N12 predicts that triclinic Y₃CuSe₆ (yttrium copper selenide) (space group P1̄, #2) has a mean density of states in a window of roughly ±0.2 eV centred on EF of 0.260 states/eV per atom, a Voigt–Reuss–Hill shear modulus of 19.85 GPa, a Young's modulus E in the Hill approximation of 52.56 GPa, a ν (Hill average) of 0.324, a polycrystalline longitudinal sound velocity of 3.720 km s⁻¹ and an isotropic aggregate VS of 1.899 km s⁻¹.

DFT-r2SCAN predicts that tetragonal V₃Cr₂ intermetallic (space group I4/mmm, #139) has an E_form of 0.0 eV/atom.

DFT-r2SCAN predicts that cubic TiCo₇ intermetallic (space group Fm3̄m, #225) (remark: doubtful) has a mean density of states in a window of roughly ±0.2 eV centred on EF of 0.502 states/eV per atom, a spin polarisation near the Fermi level of -66.94 % and a largest on-site spin moment of 1.993 μ_B.

DFT-PBEsol gives triclinic AlAsSSe₃ (space group P1, #1) an average volume per atom of 25 Å^3/atom.

optB88-vdW gives Tl2CaMn2Te4 (space group C2/m) (remark: doubtful: it includes the strain energy of another functional's geometry) an E_form of -0.6 eV/atom.

DFT-PBEsol gives NbZn2Sn (space group P4/mmm) a bulk modulus B of 125 GPa.

rMS-RPBEl predicts that monoclinic Pt₂S₂SeTe (space group P2₁/m, #11) (at 1 GPa) has a mean density of states in a window of roughly ±0.4 eV centred on EF of 0.230 states/eV per atom.

r2SCAN+D3(BJ) predicts that montroydite (HgO) (space group Pnma, #62) has an average volume per atom of 16 Å^3/atom. Experimentally, it has a volume of 16.07 Å³/atom (diffraction).